Simulation summary

Cd5S2Se3 in I-4m2; DFT-HSE06; theoretical width of the largest electronic gap close to E_F: 1.649 eV; theoretical energy separation between the highest filled and lowest empty states: 1.649 eV
Cs2Al2P2O9 in P-1, neutral vacant phosphorus site, 45-atom simulation cell; DFT-HSE06; theoretical width of the largest electronic gap close to E_F: 2.856 eV; theoretical energy separation between the highest filled and lowest empty states: 2.584 eV; net spin magnetisation per cell: 1 μB; max. atomic spin moment m_s: 0.636 μB
ZrTi2Sn2S10 in P3m1, neutral vacant sulfur site (site 7 of 10), 45-atom simulation cell; HSE06+D3(BJ); theoretical width of the largest electronic gap close to E_F: 0.880 eV; theoretical energy separation between the highest filled and lowest empty states: 0.880 eV
YCuTe2 in P2/m, substitutional silver on the copper site, 12.5% Ag doping; DD-r2SCANH; theoretical width of the largest electronic gap close to E_F: 1.065 eV; theoretical energy separation between the highest filled and lowest empty states: 1.065 eV; vs measured: undoped YCuTe2 (low-temperature trigonal, P-3m1): band gap 0.6 eV (ceramic)
Zr3TiO8 in I-42m, neutral vacant oxygen site (3-fold site), 24-atom simulation cell; PBE0; theoretical width of the largest electronic gap close to E_F: 3.018 eV; theoretical energy separation between the highest filled and lowest empty states: 2.167 eV
Sb2AsS2 in C2/m, substitutional carbon on the arsenic site, 1 in every 6 substituted; BEEF-vdW; theoretical width of the largest electronic gap close to E_F: 0.242 eV; theoretical energy separation between the highest filled and lowest empty states: 0.000 eV
magnesium orthosilicate (Mg2SiO4) in P-3m1, substitutional bromine on the oxygen site (site 1 of 2), 1 in every 24 substituted; DFT-HSE06; theoretical width of the largest electronic gap close to E_F: 5.891 eV; theoretical energy separation between the highest filled and lowest empty states: 0.000 eV; vs measured: undoped Mg2SiO4 (forsterite, Pnma): band gap 8.7 eV (300 K, normal-incidence specular reflectance)
Ba2ScSbO6 in Fm-3m, substitutional bismuth on the antimony site, 1 in every 4 substituted; optB86b-vdW; theoretical width of the largest electronic gap close to E_F: 1.937 eV; theoretical energy separation between the highest filled and lowest empty states: 1.937 eV; vs measured: undoped Ba2ScSbO6 (Fm-3m): band gap 4.2 eV (powder, diffuse reflectance)
CsAuS in Cmcm, substitutional arsenic on the sulfur site, 1 in every 8 substituted; HSEsol (remark: doubtful); theoretical width of the largest electronic gap close to E_F: 1.252 eV
CsMgAgS2 in Cmme, neutral sulfur-on-silver antisite defect, 30-atom simulation cell; DFT-HSE06; theoretical width of the largest electronic gap close to E_F: 2.242 eV; theoretical energy separation between the highest filled and lowest empty states: 1.024 eV; net spin magnetisation per cell: 1 μB; max. atomic spin moment m_s: 0.334 μB
BaInCrF6 in P3m1, substitutional mercury on the indium site, 1 in every 6 substituted; B3PW91; theoretical width of the largest electronic gap close to E_F: 2.504 eV; theoretical energy separation between the highest filled and lowest empty states: 1.614 eV; max. atomic spin moment m_s: 2.848 μB
magnesium orthovanadate (Mg3V2O8) in Cmce; LDA+U; theoretical width of the largest electronic gap close to E_F: 3.611 eV; theoretical energy separation between the highest filled and lowest empty states: 3.611 eV; vs measured: optical gap 3.85 eV (fundamental absorption boundary, optical absorption)
H6AlO4I in C2/c, substitutional tin on the aluminum site, 1 in every 4 substituted; PBEsol+D3(BJ); theoretical width of the largest electronic gap close to E_F: 1.837 eV; theoretical energy separation between the highest filled and lowest empty states: 0.200 eV
Al4PAs3 in Pmn2_1; DFT-PBEsol; theoretical width of the largest electronic gap close to E_F: 1.211 eV; theoretical energy separation between the highest filled and lowest empty states: 1.211 eV
chalcopyrite silver gallium selenide; DFT-HSE06; theoretical width of the largest electronic gap close to E_F: 1.419 eV; theoretical energy separation between the highest filled and lowest empty states: 1.419 eV; vs measured: band gap 1.8 eV
GaAl2PSb2 in Cm, substitutional selenium on the phosphorus site, 1 in every 6 substituted; MS2; theoretical width of the largest electronic gap close to E_F: 0.976 eV; theoretical energy separation between the highest filled and lowest empty states: 0.000 eV
Cu2SiSSe2 in Cmc2_1; DFT-PBEsol; theoretical width of the largest electronic gap close to E_F: 0.686 eV; theoretical energy separation between the highest filled and lowest empty states: 0.686 eV
PdO2F2 in P-1, neutral vacant oxygen site (site 1 of 2), 30-atom simulation cell; DFT (LDA) (remark: doubtful); theoretical width of the largest electronic gap close to E_F: 0.473 eV
KMnF4 in P21/c, neutral K interstitial, 24-atom cell; HISS; theoretical width of the largest electronic gap close to E_F: 1.450 eV; theoretical energy separation between the highest filled and lowest empty states: 1.117 eV; net spin magnetisation per cell: 17 μB; max. atomic spin moment m_s: 4.172 μB
Cs2CdI4 in P21/m, Ga substituting for Cd, 1 in 4; DD-RSH-CAM (remark: doubtful); theoretical width of the largest electronic gap close to E_F: 2.284 eV
r-boron nitride in R3m, neutral interstitial helium, 50-atom simulation cell; DD-r2SCANH; theoretical width of the largest electronic gap close to E_F: 6.544 eV; theoretical energy separation between the highest filled and lowest empty states: 6.544 eV; vs measured: undoped BN (3-layer polytype, R3m): optical gap 5.95 eV (8 K, micro-photoluminescence)
Mo2SSe2Te, substitutional antimony on the tellurium site in a sheet, 25% Sb doping; DFT-HSE06; theoretical width of the largest electronic gap close to E_F: 0.982 eV; theoretical energy separation between the highest filled and lowest empty states: 0.610 eV; net spin magnetisation per cell: 1 μB; max. atomic spin moment m_s: 0.307 μB
Na2ScCrO4 in P2/m, neutral vacant oxygen site (3-fold site), 32-atom simulation cell; DD-r2SCANH; theoretical width of the largest electronic gap close to E_F: 2.288 eV; theoretical energy separation between the highest filled and lowest empty states: 2.288 eV; net spin magnetisation per cell: 12 μB; max. atomic spin moment m_s: 3.047 μB
ScInS2 in R-3m, Pb substituting for In, 1 in 7; HLE16 (remark: doubtful: the cells may differ in a second way, such as a distortion that only some of them made, so their differences needn't come from the stated change); theoretical width of the largest electronic gap close to E_F: 0.571 eV
BaCa2Ti2H14 in I4/mmm, neutral vacant hydrogen site (2-fold site), 38-atom simulation cell; DD-PBE0; theoretical width of the largest electronic gap close to E_F: 1.825 eV; theoretical energy separation between the highest filled and lowest empty states: 1.825 eV; net spin magnetisation per cell: 1 μB; max. atomic spin moment m_s: 0.507 μB
Ca4Ta4SO13 in Pmma, pair in the far arrangement; DFT-r2SCAN; theoretical width of the largest electronic gap close to E_F: 1.494 eV; theoretical energy separation between the highest filled and lowest empty states: 1.494 eV
AlPS2Se2 in P222, neutral vacant sulfur site, 24-atom simulation cell; HSE06+D3(BJ); theoretical width of the largest electronic gap close to E_F: 2.542 eV; theoretical energy separation between the highest filled and lowest empty states: 2.542 eV
Sn3SiO8 in Immm, substitutional indium on the tin site (site 1 of 2), 1 in every 9 substituted; AM05; theoretical width of the largest electronic gap close to E_F: 1.404 eV; theoretical energy separation between the highest filled and lowest empty states: 0.000 eV
InAlPAs in P1; DFT-HSE06; theoretical width of the largest electronic gap close to E_F: 1.865 eV; theoretical energy separation between the highest filled and lowest empty states: 1.865 eV
epsilon-indium monoselenide in P-6m2, substitutional titanium on the indium site (site 2 of 2), 1 in every 16 substituted; HSE06+D3(BJ) (remark: doubtful); theoretical width of the largest electronic gap close to E_F: 0.809 eV; theoretical energy separation between the highest filled and lowest empty states: 0.809 eV; vs measured: undoped InSe (P-6m2): band gap 1.31 eV (4 K, near-band-edge photoluminescence peak)
NaCdVO4 in Cmcm; DFT-HSE06; theoretical width of the largest electronic gap close to E_F: 4.783 eV; theoretical energy separation between the highest filled and lowest empty states: 4.783 eV
Zn7S5Te2 in Cm, substitutional iodine on the tellurium site (site 2 of 2), 25% I doping; rev-vdW-DF2; theoretical width of the largest electronic gap close to E_F: 0.884 eV; theoretical energy separation between the highest filled and lowest empty states: 0.000 eV